{"compound": "FeCoPdNi", "space_group": "No. 47", "method": "PBE", "magnetic moment per atom [μ_B/atom]": 1.4, "experiment": "Fe0.25Co0.25Ni0.25Pd0.25 (alloy, Fm-3m): saturation moment per atom 1.458 μB (50 K, isothermal magnetization curve)"}
{"compound": "MoVTe₄", "space_group": "No. 187", "method": "LDA", "magnetic moment per atom [μ_B/atom]": 0.1}
{"compound": "chromium thiophosphate", "space_group": "No. 12", "system": "magnetic moments reversed on every other (110) plane", "method": "optB88-vdW", "magnetic moment per atom [μ_B/atom]": 0.0}
{"compound": "Eu₂WB₂", "space_group": "No. 136", "method": "PBE+U", "magnetic moment per atom [μ_B/atom]": 2.9}
{"compound": "FePtNi", "space_group": "No. 44", "method": "LAK", "magnetic moment per atom [μ_B/atom]": 1.4}
{"compound": "PbRuO₃", "space_group": "No. 221", "method": "PBE+rVV10L", "magnetic moment per atom [μ_B/atom]": 0.3}
{"compound": "Gd₃CrSb₅", "space_group": "No. 193", "method": "PBE+U", "magnetic moment per atom [μ_B/atom]": 2.1}
{"compound": "chromium niobate", "space_group": "No. 119", "system": "ε_biax = +1% in the (001) plane", "method": "LDA", "magnetic moment per atom [μ_B/atom]": 0.5}